Calculated properties

DFT-HSE06 gives CsLu(CO3)2 (space group I-4m2) a volume per atom of 17 A^3/atom.
G0W0 from r²SCAN gives aluminium arsenide a smallest direct energy gap from single-shot GW with r²SCAN orbitals and eigenvalues of 3.28 eV and an offset of the smallest direct gap above the band gap in G0W0 starting from r2SCAN of 0.77 eV. Experiment gives it a smallest direct gap of 2.9 eV (zinc blende, photoresponse of surface barrier contact).